At the PET-OMat-S (machine-learned potential) level, NaCrP2S7 in C2 shows a heat of formation of -0.51 eV atom⁻¹.
At the DFT (PBE) level, Hf3Ni3Sb4 in I-43d shows a maximum spin magnetic moment on a single atom of 0.000 μ_B.
At the DFT (r2SCAN) level, hexagonal pentatantalum trisilicide in P6_3/mcm shows a volume of 15.9 Å3/atom. When Ta5Si3 (I4/mcm) is measured, the volume is 15.44 Å³/atom (diffraction).
According to DFT (PBE), In4GaAl2P7 in R3m has a volume of 24.4 Å3/atom.
According to SevenNet-0 (machine-learned potential), HfWO5 in I4mm (under 20 GPa) has a volume of 15.0 Å3/atom.
At the DFT (PBEsol) level, LiLaV2O7 in I-4m2 (uniaxial [110] strain of +1%) (remark: doubtful: the gap is so narrow that the bands may be inverted) shows an orientationally averaged effective hole mass (harmonic average) of 1.377 m_e.
According to PBE+D3(BJ), HfTiS4 in P-3m1 has a volume of 19.9 Å3/atom.
According to PBE+D3(BJ), WMoS4 in Pm (ε_biax = -2.4% in the (001) plane) has a lattice parameter a of 5.548 Å, a cell parameter along the b axis of 3.109 Å, a unit-cell parameter c of 12.04 Å, a density ρ of 6.568 g/cc, a mean nearest-neighbor separation of 2.400 Å and a distance from tungsten to the closest atom in its first coordination shell of 2.382 Å.
At the DFT (PBEsol) level, RhIrO4 in Cmmm (under 4 GPa) shows a first-shell Ir bond distance (max.) of 1.965 Å and a ΔV/V of -1.407 %.
According to DFT (PBEsol), CuCo2O2S2 in Imma (-0.5% uniaxial strain along [001]) (remark: doubtful) has a N(E) within ~0.4 eV of EF of 0.565 states/eV per atom.
At the PET-OMat-S (machine-learned potential) level, Ta2NbGe3Si3 in C2 (uniaxial [100] strain of +1.5%) shows a ΔE vs. the undeformed cell of 2.734 meV/atom and a uniaxial stress (tension positive) of 3.682 GPa.
According to vdW-DF2, Lu2GaScO6 in P-6m2 (uniaxial [1-100] strain of +3%) has an orientationally averaged effective hole mass (harmonic average) of 1.357 m_e.
According to CHGNet 0.3.0 (machine-learned potential), PdMn in P4/mmm (on the lattice of NiMn) (remark: without LO-TO splitting) has a highest optical phonon frequency at Γ of 240 cm⁻¹.
At the DFT (PBE) level, cesium cobalt trichloride in P6_3/mmc shows a density ρ of 3.523 g/cc, a mean nearest-neighbor separation of 2.690 Å, a lattice parameter a of 7.394 Å, a unit-cell parameter c of 5.937 Å and a ⟨dNN⟩ (Co site, 6-fold coordination) of 2.436 Å. When CsCoCl3 (P63/mmc) is measured, a = 7.202, c = 6.032 Å (diffraction).
At the DFT (PBEsol) level, RuNiAl2 in P4/mmm ([100]–[001] shear strain: +3%) shows a mean nearest-neighbor separation of 2.506 Å, a distance from ruthenium to the closest atom in its first coordination shell of 2.520 Å and a first-shell Ru bond distance (max.) of 2.972 Å.
According to SCAN, a sheet of MnBi2Te4 has a maximum spin magnetic moment on a single atom of 4.326 μ_B.